- diamond (carbon), -1% uniaxial strain along [001]: non-SCC DFTB (tight binding) volume per atom 5.6 Å^3/atom [observed: unstrained C (Fd-3m): volume = 5.67 Å³/atom (323 K, diffraction)]
- chromium orthovanadate (space group Pmn2_1): AM05 (remark: doubtful: it includes the strain energy of another functional's geometry) formation energy from the elements -2.14 eV atom⁻¹
- alpha-NaS (space group P-62m), -2% uniaxial strain along [1-100]: DFT (PBE) computed lowest direct bandgap 1.582 eV
- HfZr2SiO8 (space group P-4m2): DFT (PBE) average electron effective mass 0.39 m0
- ZnIn (space group P-6m2), on the lattice of CdIn: DFT (PBE) nearest-neighbor distance averaged over all atoms 3.281 Å, mean Zn-site bond distance (CN = 12) 3.312 Å
- AgCd2CCl (space group Imma), Cm order: PET-OMAD-S (machine-learned potential) formation energy from the elements 0.30 eV atom⁻¹
- Pd2Si (space group P-62m), -2% biaxial strain in the (0001) plane: r2SCAN meta-GGA volume per atom 14.0 Å^3/atom [observed: unstrained Pd2Si (P-62m): volume = 13.94 Å³/atom (diffraction)]
- Ti3Co3Ge2Si (space group P-6): MACE-MPA-0 (machine-learned potential) lowest optical-branch frequency at the BZ center (negative for an imaginary mode) 83.87 1/cm
- Na4Ag2Mn3O6 (space group C2/c): r2SCAN meta-GGA magnetization M 0.00 μ_B/atom
- alpha-magnesium dichloride: r2SCAN+D4 (remark: without LO-TO splitting) ω_max(Γ) 354 1/cm
- NaYZr2O6 (space group Amm2), started as Amm2: HSE06@PBE computed E_gap 4.94 eV
- Hf5C5O2 (space group C2/m), on the lattice of Hf5N5O2: WC D(E) averaged from about 0.4 eV below to about 0.4 eV above E_F 0.221 states/eV per atom
- zinc-blende ZnTe: rSCAN computed lowest direct bandgap 1.749 eV [observed: band gap = 2.39 eV (2 K)]
- ZrHfO4 (space group P4/mmm): r2SCAN meta-GGA formation energy from the elements -3.71 eV atom⁻¹
- VBO3 (space group R-3c), on the lattice of CrBO3: DFT (PBEsol) nearest-neighbor distance averaged over all atoms 1.500 Å, mean V-site bond distance (CN = 6) 1.988 Å
- Zn3Bi (space group I4/mmm): AM05 volume per atom 18.7 Å^3/atom
- WCr3O8 (space group Cmmm), +0.8% biaxial strain in the (001) plane: DFT (PBEsol) volume per atom 10.1 Å^3/atom
- Cd3HgTe4 (space group Cm): rev-vdW-DF2 volume per atom 35.5 Å^3/atom
- CuZnNI (space group R3m): PET-OMat-S (machine-learned potential) (remark: without LO-TO splitting) ω_max(Γ) 320 1/cm
- B4 magnesia, +2.25% shear strain between [1-100] and [11-20]: PET-OMAD-S (machine-learned potential) strain energy 0.806 meV/atom, shearing stress 0.971 GPa
- Ga2AlSbN2As2 (space group P3m1): MACE-MPA-0 (machine-learned potential) Voigt–Reuss–Hill shear modulus 18.77 GPa, aggregate Young's modulus Y (VRH) 51.06 GPa, stiffness matrix element C11 87.76 GPa, stiffness matrix element C12 50.14 GPa, stiffness matrix element C13 41.07 GPa, stiffness matrix element C33 108.3 GPa
- In2Ga2Sb3P (space group R3m), +1.5% uniaxial strain along [11-20]: r2SCAN+D4 (remark: doubtful) strain energy 1.278 meV/atom
- alpha-tungsten diphosphide: DFT (PBE) D(E) averaged from about 0.2 eV below to about 0.2 eV above E_F 0.296 states/eV per atom
- ScBN2 (space group P4/mmm): DFT-LDA formation energy from the elements -0.54 eV atom⁻¹
- AlSn (space group P-6m2), -1.5% uniaxial strain along [0001]: DFT (PBE) average lateral strain 0.378 %
- TiSi2C2Sn (space group P3m1): rVV10 formation energy from the elements 0.13 eV atom⁻¹
- cubic perovskite lanthanum aluminum oxide, +2.25% shear strain between [001] and [110]: DFT (PBE) (remark: doubtful) direction-averaged hole mass m_h (harmonic mean) 0.943 m0
- Ru4GeSi3 (space group R3), +3.6% biaxial strain in the (11-20) plane: optB88-vdW volume per atom 14.5 Å^3/atom
- tungsten telluride, sheet: DFT (PBEsol) a-axis length 3.509 Å, nearest-neighbor distance averaged over all atoms 2.720 Å, thickness t measured between outermost atomic centres 3.631 Å
- HfVSe4, sheet, +1% uniaxial strain along a shortest lattice vector: DFT (PBE) computed E_gap 0.00 eV
- WMoS2Se2 (space group P-6m2), +1% uniaxial strain along [1-100]: GFN1-xTB (tight binding) (remark: doubtful: it relaxed to a cell whose proportions differ from the given one's by over 8%) direction-averaged hole mass m_h (harmonic mean) 1.086 m0, strain energy 0.872 meV/atom, uniaxial stress σ (positive in tension) 1.526 GPa
- CdZnSe2 (space group P3m1), +4.5% shear strain between [1-100] and [0001]: HSE06@PBE computed E_gap 1.58 eV [observed: unstrained CdZnSe2 (alloy, F-43m): band gap = 2.1 eV (experimental value quoted from Adachi's 2009 compilation)]